rock-salt TiN in Fm-3m, +1.5% (001) biaxial strain; GFN1-xTB (tight binding) (remark: without LO-TO splitting); top optical phonon: 314 cm⁻¹
KYS2 in R-3m; PBE (remark: without LO-TO splitting); top optical phonon: 265 cm⁻¹
TaNb4P5 in P-6m2; PET-OMat-S (machine-learned potential) (remark: without LO-TO splitting); top optical phonon: 400 cm⁻¹
thiogallate-type CdAl2S4, at 2 GPa; PBEsol (remark: without LO-TO splitting); top optical phonon: 464 cm⁻¹ [experiment: CdAl2S4 (I-4) at ambient pressure: highest zone-centre phonon 449 cm⁻¹ (single crystal, Raman scattering)]
CaMnSb2 in I4/mmm; PBE (remark: not the ground state; without LO-TO splitting); top optical phonon: 200 cm⁻¹
Al2Cu in P-3m1, +0.5% axial strain in the [1-100] direction; EAM (force field) (remark: doubtful: it relaxed to a cell whose proportions differ from the given one's by over 8%; without LO-TO splitting); top optical phonon: 328 cm⁻¹
WTa6 in Fmmm; PET-OMat-S (machine-learned potential) (remark: without LO-TO splitting); top optical phonon: 161 cm⁻¹
HfSeTe, sheet; PW91 (remark: without LO-TO splitting); top optical phonon: 201 cm⁻¹